DFT results

Pd<sub>3</sub>Te<sub>2</sub>(010) surface [Ibam], t<sub>film</sub> = 16.4 Å
functional: HSE06
DOS near E<sub>F</sub> (about ±0.2 eV): 0.477 states/eV per atom

AlRu<sub>4</sub>Ta<sub>3</sub>(110) surface [P4/mmm], t<sub>film</sub> = 10.8 Å
functional: MS-PBEl
DOS near E<sub>F</sub> (about ±0.2 eV): 0.649 states/eV per atom

ScZrPd4Ga2 [P-6m2], Au substituting for Pd (next to 3 Ga, 4 Pd, 3 Sc and 1 Zr), 1 in 16
functional: mBEEF
DOS near E<sub>F</sub> (about ±0.4 eV): 0.522 states/eV per atom

HgDy [Pm-3m]
functional: PBEsol
a-axis lattice constant: 3.688 Å
D<sub>calc</sub>: 12.02 g/cm^3
mean nearest-neighbor separation: 3.194 Å
smallest interatomic separation: 3.194 Å
measured: a = 3.676 Å (diffraction)